Ag4AsF (R-3m), on the lattice of Na4AsF
functional: DFT (PBE)
average DOS within approximately ±0.2 eV of the Fermi level: 0.192 states/eV per atom

Co3Pd3Ni2 (Pmm2)
functional: LAK
average DOS within approximately ±0.2 eV of the Fermi level: 0.721 states/eV per atom
spin polarization near the Fermi level: -68.03 %
maximum atom-resolved spin moment: 2.170 μ_B

Ag3Ga4 (Amm2)
functional: DFT (PBEsol)
average DOS within approximately ±0.2 eV of the Fermi level: 0.321 states/eV per atom

GaPSe3 (R-3)
functional: rev-vdW-DF2
average DOS within approximately ±0.2 eV of the Fermi level: 0.432 states/eV per atom

B2NSb (P3m1)
functional: DFT (PBEsol)
average DOS within approximately ±0.2 eV of the Fermi level: 0.242 states/eV per atom
average Fermi velocity: 4.339 10⁵ m/s

PdPt5Ge3 (Amm2)
functional: rVV10
average DOS within approximately ±0.2 eV of the Fermi level: 0.215 states/eV per atom

Na2NiCoAs2 (P-4m2), -1.5% (110) biaxial strain
functional: DFT (PBE)
average DOS within approximately ±0.2 eV of the Fermi level: 0.676 states/eV per atom
spin polarization near the Fermi level: -2.11 %
maximum atom-resolved spin moment: 1.091 μ_B
elastic strain energy: 2.702 meV per atom
average in-plane normal stress (+ tensile, − compressive): -1.514 GPa

Nb3Co3GeSi2 (P-6)
functional: DFT-LDA
average DOS within approximately ±0.2 eV of the Fermi level: 0.885 states/eV per atom

Ta2AsP (Imm2), +1.5% uniaxial strain along [010]
functional: DFT (PBE)
remark: doubtful: the average over energy may be far from the value at the Fermi level itself, and can even change the other way
average DOS within approximately ±0.2 eV of the Fermi level: 0.141 states/eV per atom

Fe2Co3Pt3 (P-4m2)
functional: AM05
average DOS within approximately ±0.2 eV of the Fermi level: 0.875 states/eV per atom
spin polarization near the Fermi level: -42.60 %
maximum atom-resolved spin moment: 2.918 μ_B

Pt2IrNiSi4 (Pm), -1.5% uniaxial strain along [001]
functional: DFT (PBE)
average DOS within approximately ±0.2 eV of the Fermi level: 0.260 states/eV per atom
elastic strain energy: 2.094 meV per atom
σ (uniaxial, tension positive): -3.045 GPa

TaReS4 (P-6m2), at 2 GPa
functional: DFT-LDA
average DOS within approximately ±0.2 eV of the Fermi level: 0.723 states/eV per atom

fluorite-type nickel disilicide, -1.5% (001) biaxial strain
functional: AM05
average DOS within approximately ±0.2 eV of the Fermi level: 0.293 states/eV per atom
average Fermi velocity: 6.406 10⁵ m/s
elastic strain energy: 2.865 meV per atom
average in-plane normal stress (+ tensile, − compressive): -2.541 GPa

CaOsS3 (I4/mcm)
functional: DFT (PBE)
average DOS within approximately ±0.2 eV of the Fermi level: 0.471 states/eV per atom

Ga3AlN2As2 (P3m1), at 10 GPa
functional: WC
average DOS within approximately ±0.2 eV of the Fermi level: 0.138 states/eV per atom

beta-FeB (Pnma)
functional: DFT (PBE)
average DOS within approximately ±0.2 eV of the Fermi level: 0.799 states/eV per atom
spin polarization near the Fermi level: -72.13 %
maximum atom-resolved spin moment: 1.233 μ_B
experimental value: ordered moment = 1.1 μB (for Fe, 4 K, magnetisation)